Within DFT (r2SCAN), the magnesium mercury selenide MgHg2Se3 [Imm2] is found to have a ΔE_f of -0.65 eV per atom.
the calcium chromium fluoride CaCrF6 [R-3] was studied in r²SCAN+U, where its ΔE_f equals -3.27 eV per atom.
MnNi5 intermetallic [Cmmm] was studied in DFT (r2SCAN), where its ΔE_f equals -0.13 eV per atom.
Within hybrid DFT (HSE06), potassium metatitanate (K2TiO3) [Cmcm] is found to have a ΔE_f of -2.50 eV per atom. Experimentally, it has a formation enthalpy of -1610 kJ/mol.
Within DFT (r2SCAN), CuGa3 intermetallic [Immm] is found to have a ΔE_f of -0.03 eV per atom.
copper(II) orthovanadate (Cu3V2O8) [P-1] was studied in PBE0, where its ΔE_f equals -1.67 eV per atom.
Within DFT (r2SCAN), La4As3S [Cmmm] is found to have a ΔE_f of -2.02 eV per atom.
LaCdAl intermetallic [C2/m] was studied in DFT (r2SCAN), where its ΔE_f equals -0.47 eV per atom.
Within rev-vdW-DF2, barium tetrafluoroborate (Ba(BF4)2) [C2/m] is found to have a ΔE_f of -3.34 eV per atom.
Within DFT (r2SCAN), the copper silicide CuSi [Immm] is found to have a ΔE_f of 0.08 eV per atom.
Within DFT (r2SCAN), the strontium niobium oxide Sr2NbO4 [I4/mmm] is found to have a ΔE_f of -3.05 eV per atom.
Within DFT (r2SCAN), MnCoAl2 intermetallic [I4/mmm] is found to have a ΔE_f of -0.35 eV per atom.
LaMnSbO6 [P-31c] was studied in DFT (r2SCAN), where its ΔE_f equals -2.43 eV per atom.
Within hybrid DFT (HSE06), Bi2Te2O7 [C2/m] is found to have a ΔE_f of -1.04 eV per atom.
LaAc4Pt4 intermetallic [C2/m] was studied in DFT (r2SCAN), where its ΔE_f equals -1.12 eV per atom.
Bi4GeTe7 [P-3m1] was studied in r²SCAN+rVV10, where its ΔE_f equals -0.23 eV per atom. Measurements on it find a formation enthalpy of -191 kJ/mol, or -0.165 eV/atom (quantitative DTA).